Computed values

AM05 run on CuCo2AlO4 [C2/m], +1.5% biaxial strain in the (001) plane finished: near-Fermi-level density of states (DOS, window half-width ≈ 0.2 eV) = 0.330 states/eV per atom
GGA-PBE run on L11 CoPt finished: near-Fermi-level density of states (DOS, window half-width ≈ 0.2 eV) = 1.008 states/eV per atom, Fermi velocity averaged over the Fermi surface = 4.062 10⁵ m/s, DOS spin polarization near E_F = -63.40 %, maximum local spin moment = 1.881 Bohr magnetons [experimental value: CoPt (P4/mmm): ordered moment 1.7 μB (for Co, on a powder)]
GGA-PBE run on CuCoSeTe, freestanding sheet, keeping the FeCoSeTe lattice finished: near-Fermi-level density of states (DOS, window half-width ≈ 0.2 eV) = 0.849 states/eV per atom, DOS spin polarization near E_F = -44.15 %, maximum local spin moment = 1.771 Bohr magnetons
GGA-PBE run on Ni5AuSn2 [Amm2] finished: near-Fermi-level density of states (DOS, window half-width ≈ 0.2 eV) = 0.597 states/eV per atom
GGA-PBEsol run on PbTaO3Se [Amm2] finished: near-Fermi-level density of states (DOS, window half-width ≈ 0.2 eV) = 0.516 states/eV per atom
GGA-PBEsol run on Ni3AgAl4 [Cmmm] finished: near-Fermi-level density of states (DOS, window half-width ≈ 0.2 eV) = 0.322 states/eV per atom
RPBE run on BiRuFe2O6 [R3], under 5 GPa (remark: not the ground state) finished: near-Fermi-level density of states (DOS, window half-width ≈ 0.2 eV) = 0.566 states/eV per atom, DOS spin polarization near E_F = -72.60 %, maximum local spin moment = 3.497 Bohr magnetons
revTPSS run on CuNi3Sn2Bi [Cm] finished: near-Fermi-level density of states (DOS, window half-width ≈ 0.2 eV) = 0.501 states/eV per atom
GGA-PBE run on Pt2PdCoSi4 [Pm] finished: near-Fermi-level density of states (DOS, window half-width ≈ 0.2 eV) = 0.290 states/eV per atom
GGA-PBE run on PtSi (platinum silicide) [F-43m] finished: near-Fermi-level density of states (DOS, window half-width ≈ 0.2 eV) = 0.411 states/eV per atom, Fermi velocity averaged over the Fermi surface = 9.464 10⁵ m/s, G_VRH = 3.10 GPa, E_Hill = 9.24 GPa, total-energy difference E − E_Pnma = 261.7 meV/atom
GGA-PBEsol run on ordered Ta0.5Nb0.5C [Imm2], keeping the TaMoC2 lattice finished: near-Fermi-level density of states (DOS, window half-width ≈ 0.2 eV) = 0.739 states/eV per atom, Fermi velocity averaged over the Fermi surface = 3.581 10⁵ m/s
GGA-PBE run on Pb4SiC3 [P3m1] finished: near-Fermi-level density of states (DOS, window half-width ≈ 0.2 eV) = 0.321 states/eV per atom
DFT-LDA run on Ti2HfMoC4 [C2/m], uniaxial strain ∥ [010]: +2.4%, transverse dimensions constant finished: near-Fermi-level density of states (DOS, window half-width ≈ 0.2 eV) = 0.337 states/eV per atom, strain energy per atom = 10.14 meV/atom, longitudinal stress in uniaxial tension (+) or compression (−) = 12.82 GPa
GGA-PBE run on TaNb2C3 [P-6m2], keeping the TaNb2N3 lattice finished: near-Fermi-level density of states (DOS, window half-width ≈ 0.2 eV) = 0.711 states/eV per atom
GGA-PBEsol run on MnNbBi2 [P-3m1] finished: near-Fermi-level density of states (DOS, window half-width ≈ 0.2 eV) = 0.551 states/eV per atom, Fermi velocity averaged over the Fermi surface = 2.759 10⁵ m/s, DOS spin polarization near E_F = -15.65 %, maximum local spin moment = 3.447 Bohr magnetons
GGA-PBE run on CuInSe2 [R3m], -0.75% biaxial strain in the (10-10) plane finished: near-Fermi-level density of states (DOS, window half-width ≈ 0.2 eV) = 0.143 states/eV per atom, strain energy per atom = 0.745 meV/atom, ⟨σ_∥⟩ (tension positive) = -0.611 GPa, Fermi velocity averaged over the Fermi surface = 2.850 10⁵ m/s